RbFeF4 (space group No. 123) | r2SCAN+U | average volume per atom: 16.2 A^3/atom; vs experiment: RbFeF4 (Pbcm): volume = 15.30 Å³/atom (diffraction)
BaEu2Ti2O7 (space group No. 139) | r2SCAN | average volume per atom: 13.1 A^3/atom